First-principles data

PET-MAD-S 1.6 (machine-learned potential) predicts that tetragonal Al₂AsPO₈ [I4̄, no. 82] ((001) biaxial strain, ε∥ = +2.4%, ε⊥ = 0) has an E_strained − E_unstrained of 2.865 meV per atom and an average in-plane normal stress (+ tensile, − compressive) of 1.369 GPa.

CHGNet 0.3.0 (machine-learned potential) gives β-tridymite SiO₂ ((0001) biaxial strain, ε∥ = +2%, ε⊥ = 0) an E_strained − E_unstrained of 13.33 meV per atom and an average in-plane normal stress (+ tensile, − compressive) of 6.034 GPa.

PET-OMAD-S (machine-learned potential) gives trigonal TiSiC₂ [P3m1, no. 156] an enthalpy of formation of -0.13 eV atom⁻¹.

rigid-ion Morse (force field) gives Cu2O [Pn-3m] (+2% uniaxial strain along [111]) (remark: without LO-TO splitting) a maximum zone-center phonon frequency (no LO-TO splitting) of 703 cm-1. Experiment gives unstrained Cu2O (cuprite, Pn-3m) a highest zone-centre phonon of 605 cm⁻¹ (single crystal, infrared reflectance with Kramers-Kronig transformation).

DFT-LDA predicts that monoclinic ordered Zr₀.₅Ti₀.₅O₂ [Pc, no. 7] ((010) plane strained biaxially by -2.4%) has a computed band gap of 2.85 eV. As measured, unstrained Zr0.5Ti0.5O2 (alloy, Pbcn) has a band gap of 3.65 eV (diffuse reflectance at room temperature).

DFT (PBE) gives trigonal Cd₃ZnS₂Se₂ [P3m1, no. 156] an enthalpy of formation of -0.65 eV atom⁻¹.

DFT (PBEsol) predicts that RuNiAgAl [F-43m] has a D(E) averaged from about 0.2 eV below to about 0.2 eV above EF of 1.077 states/eV per atom and an average vF of 2.502 10⁵ m/s.

DFT (PBE) predicts that InAl4GaN6 [P3m1] has a hole effective mass (harmonic mean over directions) of 0.781 mₑ.

MACE-MPA-0 (machine-learned potential) predicts that monoclinic YLaTa₂O₈ [C2, no. 5] (remark: without LO-TO splitting) has a maximum zone-center phonon frequency (no LO-TO splitting) of 774 cm-1.

r2SCAN meta-GGA gives CdAl2Te4 [I-4] (at 4 GPa) a computed Eg^dir of 2.121 eV.

DFT (PBE) predicts that Ni6GeSi2 [P-62m] has a volume of 11.4 Å3/atom.

rigid-ion Morse (force field) gives tetragonal BaSc₂SnO₆ [P4/mmm, no. 123] a volume of 13.4 Å3/atom.

PET-OMat-S+D3(BJ) (machine-learned potential) gives γ-Li₃BN₂ an enthalpy of formation of -0.99 eV atom⁻¹. Measurements on Li3BN2 (P42/mnm) find a formation enthalpy of -534.5 kJ/mol, or -0.9233 eV/atom (high-temperature oxide melt drop solution calorimetry).

SevenNet-0 (machine-learned potential) gives monoclinic RuIrCu₄Al₆ [P2/m, no. 10] an enthalpy of formation of -0.36 eV atom⁻¹.

PET-OMAD-S (machine-learned potential) predicts that monoclinic TaNbO₅ [Pm, no. 6] ((001) plane strained biaxially by +1.6%) has an E_strained − E_unstrained of 9.493 meV per atom and an average in-plane normal stress (+ tensile, − compressive) of 6.833 GPa.

DFT (PBE) predicts that orthorhombic PtPdSi₂ [Pmn2₁, no. 31] has a D(E) averaged from about 0.2 eV below to about 0.2 eV above EF of 0.228 states/eV per atom.

DFT (PBEsol) predicts that an atomically thin sheet of VMoSeTe₃ (ε_biax = +2.4% in plane) (remark: doubtful) has a work function φ of 5.16 eV.

DFT (PBEsol) predicts that tetragonal LuNbO₄ [P4̄m2, no. 115] (remark: without LO-TO splitting) has a maximum zone-center phonon frequency (no LO-TO splitting) of 656 cm-1.

DFT (PBEsol) predicts that orthorhombic FeCo₂NiB₂ [Fmm2, no. 42] has a largest B–ligand distance in the first coordination shell of 2.129 Å.

PET-OMAD-S (machine-learned potential) predicts that trigonal Al₅InP₆ [P31m, no. 157] (remark: without LO-TO splitting) has a maximum zone-center phonon frequency (no LO-TO splitting) of 441 cm-1.

DFT (PBE) predicts that Mg3SSeTe [P3m1] has an enthalpy of formation of -1.14 eV atom⁻¹.

DFT (PBE) gives trigonal ZrTiVN₃ [P3m1, no. 156] (+1.6% uniaxial deformation along [11̄00]) a D(E) averaged from about 0.2 eV below to about 0.2 eV above EF of 0.534 states/eV per atom.

DFT (PBEsol) gives cubic In [Fm3̄m, no. 225] a D(E) averaged from about 0.2 eV below to about 0.2 eV above EF of 0.452 states/eV per atom, an average vF of 14.63 10⁵ m/s, a C11 of 43.80 GPa, a C12 of 44.44 GPa and a C44 of 10.35 GPa.

LDA+SOC gives hexagonal ordered W₀.₅Mo₀.₅N [P6̄m2, no. 187] a computed band gap of 0.00 eV.

PW91 gives orthorhombic HfO₂ [Pca2₁, no. 29] (shear strain of +4.5% between the [100] and [010] directions) a computed band gap of 4.38 eV. In experiments on unstrained HfO2 (monoclinic, P21/c), the band gap is 5.8 eV.

SevenNet-l3i5 (machine-learned potential) predicts that cubic NiSn [Pm3̄m, no. 221] (constrained to the NiAl lattice) has an isotropic shear modulus μ (Hill approximation) of 66.70 GPa, an aggregate Young's modulus Y (VRH) of 190.5 GPa, a C11 of 494.4 GPa, a C12 of 413.7 GPa, a C44 of 93.41 GPa and a ν (Hill average) of 0.428.

r2SCAN meta-GGA predicts that rhombohedral ordered Sn₁.₅Ge₁.₅P₄ [R3, no. 146] (remark: doubtful: the gap is so narrow that the bands may be inverted) has an effective mass of electrons of 0.29 mₑ.

DFT-LDA gives cubic MnTe [Fm3̄m, no. 225] (spin-paired calculation) (remark: doubtful: it includes the strain energy of another functional's geometry) a total energy relative to the ferromagnetically initialized calculation of 1425 meV per Mn atom.

DFT (PBEsol) gives tetragonal MnFePtNi₅ [P4/mmm, no. 123] an enthalpy of formation of -0.11 eV atom⁻¹.

DFT (PBEsol) predicts that Sn3Ge7C2 [Cm] has an enthalpy of formation of 0.47 eV atom⁻¹.

r2SCAN meta-GGA gives orthorhombic ZrNbTi₂O₈ [C222, no. 21] a magnetization M of 0.08 Bohr magnetons per atom.

DFT (PBEsol) predicts that an atomically thin sheet of CdI₂ has a min. optical phonon freq. at Γ (imag. as negative) of 51.58 cm-1.